PBEsol predicts that a neutral missing Zn atom in rhombohedral ordered Hg0.5Zn0.5Te (R3m, #160) (biaxially strained by +2.4% in the (0001) plane ({111} in cubic notation), cell of 28 atoms) has a mean radial displacement of the defect's first coordination shell (positive outward) of -0.061 Å and a largest displacement magnitude among host-lattice atoms of 0.401 Å.
RPBE predicts that a (11-20)-oriented surface of rhombohedral HfSiC2 (R3m, #160) (5.0 Å thick film) (remark: doubtful: it includes the strain energy of another functional's geometry) has a γ_surf of 1.5 J/m2.
PBEsol gives a (10-10)-oriented surface of trigonal LiSbTe2 (P-3m1, #164) (11.1 Å thick film) an avg. NN distance r_NN of 2.894 Å, a film thickness (nucleus to nucleus) of 9.794 Å and a min. internuclear distance of 2.843 Å.
PBEsol gives orthorhombic NbMoN2 (Pmm2, #25) a lattice parameter a of 2.834 Å, a cell length b of 2.888 Å and a cell length c of 5.006 Å.
PBE predicts that orthorhombic HfNiGe2 (Pmn21, #31) (remark: doubtful: it includes the strain energy of another functional's geometry) has a formation enthalpy of -0.3 eV/atom.
PBEsol gives a (101)-oriented surface of tetragonal Nb4CoSi (P4/mcc, #124) (3.9 Å thick film) a γ_surf of 2.6 J/m2.
r2SCAN+D3(BJ) gives Br substituting for S (next to 3 Zr) in ZrPtS2Se2 (P3m1) (1 in 8) a lattice parameter a of 3.663 Å, a cell length c of 11.48 Å, a mean dopant-site bond length (CN = 3) of 2.795 Å and a relative change in volume per atom of 1.311 %.
SCAN predicts that a neutral Al vacancy (site 2 of 3) in Al2O3 (R-3) (40-atom cell, Al-rich) (remark: doubtful: it includes the strain energy of another functional's geometry) has a ΔE_f of 13.7 eV.
PBE predicts that a (100)-oriented surface of orthorhombic TaVP2 (Imm2, #44) (8.0 Å thick film) has a density of states within about 0.2 eV of the Fermi energy of 0.827 states/eV per atom.
PET-OMat-S (machine-learned potential) predicts that monoclinic NiCu2Au (P2/m, #10) has a VRH shear modulus G of 48.59 GPa, an isotropic Young's modulus in the Voigt–Reuss–Hill (VRH) scheme of 131.9 GPa, a frequency of the highest optical mode at Γ in the computed cell of 249.0 1/cm, a mixing enthalpy with respect to R-3m NiCu3 and R-3m NiAu3 of 13.90 meV/atom, a Hill-averaged Poisson ratio of 0.357 and an aggregate compressional wave velocity V_P of 4.258 km/s.
optB88-vdW predicts that a neutral native Sn interstitial in trigonal SnPtS2Se2 (P3m1, #156) (24-atom supercell, elemental reference states) (remark: doubtful: it includes the strain energy of another functional's geometry) has a ΔE_f of 1.0 eV.
PBEsol predicts that the (101) surface of KFe2As2 (I4/mmm) (7.2 Å film) has a net magnetic moment μ of 0.7 μ_B/atom.
SevenNet-l3i5 (machine-learned potential) gives 3R-copper indium oxide an average volume per atom of 14 Å³/atom. In experiments on it, the volume is 13.60 Å³/atom (diffraction).
PBEsol gives L12 TiZn3 (Pm-3m) a density of states within about 0.2 eV of the Fermi energy of 0.773 states/eV per atom and a mean magnitude of the group velocity on the Fermi surface of 3.592 10⁵ m/s.
LDA gives a neutral missing Al atom in cubic Ir3Al (Pm-3m, #221) (32-atom supercell) a density of states within about 0.4 eV of the Fermi energy of 0.948 states/eV per atom.
PET-MAD-S 1.6 (machine-learned potential) gives the (100) surface of TiMoSi2 (Pmn21) (5.9 Å film) a γ_surf of 1.9 J/m2.